DFT results

PBE+D3 run on L12 YPt3 finished: formation enthalpy = -1.00 eV per atom; vs measured: formation enthalpy -347.6 kJ/mol, or -0.9007 eV/atom (direct synthesis calorimetry)